Simulation summary

Crystal  Space group  Case  Method  Result  experiment
ZnSnAsP  Cc  (010) surface, 12.2 Å film  r²SCAN  ionization energy 5.22 eV  -
alpha-TiNBr  Pmmn  sheet, 1 layer  vdW-DF-C09  ionization energy 6.08 eV  -
trigonal NbWS$_{3}$Se  P3m1  neutral hydrogen at an interstitial site (H$_{i}$), 24-atom supercell  LDA  density of states within about 0.4 eV of the Fermi level 0.284 states/eV per atom  -
(11$\bar{2}$0)-oriented rhombohedral GaAl$_{4}$Sb$_{5}$ surface  R3m  film thickness 6.6 Å  PBE  electron affinity 4.77 eV  -
(110)-oriented orthorhombic Si$_{3}$Ge$_{2}$C$_{3}$ surface  Fmm2  film thickness 9.5 Å  PBEsol  surface energy 1.74 J/m2  -
orthorhombic tridymite (SiO$_{2}$)  C222$_{1}$  -  HSE06@PBE  theoretical smallest direct gap 7.475 eV  SiO2 (P42/mnm): optical gap = 8.75 eV (single crystal, 290 K, optical absorption threshold)
W2MoSi6  C222  (001) surface, 13.2 Å film  PBEsol  surface energy 2.25 J/m2  -
(11$\bar{2}$0)-oriented rhombohedral Y$_{2}$ScGaN$_{4}$ surface  R3m  film thickness 8.2 Å  PBE  electron affinity 2.44 eV  -